Computed values

tetragonal Ni₆CuAgGa₄ in I4/mmm, +3% biaxial strain parallel to (100) by PET-MAD-S 1.6 (machine-learned potential) → volume per atom 12.5 Å^3/atom
monoclinic AlGa₃Sn₄S₄ in Pm, P = 4.5 GPa by rVV10 (remark: doubtful: the cells may differ in a second way, such as a distortion that only some of them made, so their differences needn't come from the stated change) → volume per atom 22.7 Å^3/atom
monoclinic Sr₂Mg₂SiSn in P2₁/m by PET-OMAD-S (machine-learned potential) → volume per atom 27.2 Å^3/atom
triclinic AgBiS in P1, P = 8 GPa by BEEF-vdW → volume per atom 21.6 Å^3/atom
monoclinic LaInTeSe in Pm by PBEsol → volume per atom 27.9 Å^3/atom
monoclinic C₃H₆CrN₂O₆ in P2₁/m, P = 1 GPa by LDA → volume per atom 9.0 Å^3/atom
Y2Pt6Al in C2/m, -0.75% biaxial strain in the (001) plane by PET-OMat-S (machine-learned potential) → volume per atom 18.1 Å^3/atom
rhombohedral Ga₃AsTe₃ in R3m by PBEsol → volume per atom 26.1 Å^3/atom
chalcopyrite AgGaS₂, -1.6% biaxial strain parallel to (110) by r2SCAN → volume per atom 21.1 Å^3/atom; vs observed: unstrained AgGaS2 (I-42d): volume = 21.30 Å³/atom (diffraction)
YCrFeCoC in Pmmm, -1.5% biaxial strain in the (001) plane by PET-OMat-S (machine-learned potential) → volume per atom 12.3 Å^3/atom
Ga3Al5N7P in P3m1 by PBEsol → volume per atom 11.8 Å^3/atom
monoclinic InAlPSb in P2₁/m, -2% biaxial strain parallel to (001) by PBEsol → volume per atom 21.4 Å^3/atom
orthorhombic Y₄SiGeTe₂ in Cmmm by PET-OMat-S (machine-learned potential) → volume per atom 27.3 Å^3/atom
cubic CaB₆ in Pm3̄m by r2SCAN → volume per atom 10.1 Å^3/atom; vs observed: volume = 10.21 Å³/atom (diffraction)
trigonal CuGaOSe in P3m1 by PBEsol → volume per atom 16.7 Å^3/atom
monoclinic SnPbHg₆Se₆Te₂ in Pm by PBEsol → volume per atom 24.9 Å^3/atom
cubic Te in Pm3̄m, P = 3 GPa by PBEsol+D3(BJ) → volume per atom 28.8 Å^3/atom; vs observed: Te (P3121) at ambient pressure: volume = 33.94 Å³/atom (diffraction)
Mo2Al3 in I4/mmm by r2SCAN → volume per atom 15.3 Å^3/atom
tetragonal Hf₈NiGe₃ in P422 by MACE-MPA-0 (machine-learned potential) → volume per atom 19.1 Å^3/atom
orthorhombic Sn₂Ge₃Se₂Te₃ in Imm2 by HSE06 → volume per atom 27.9 Å^3/atom
wurtzite-stannite Cu₂ZnSiSe₄, +2% biaxial strain parallel to (010) by PBEsol → volume per atom 21.3 Å^3/atom
MnRh2Si in Fm-3m by PBEsol → volume per atom 12.9 Å^3/atom
triclinic W₂Ga₃ in P1̄ by PBEsol (remark: doubtful: it relaxed to a cell whose proportions differ from the given one's by over 8%) → volume per atom 15.1 Å^3/atom
monoclinic Al₅BNP₃As₂ in Pm, -1% biaxial strain parallel to (100) by HSE06 → volume per atom 17.4 Å^3/atom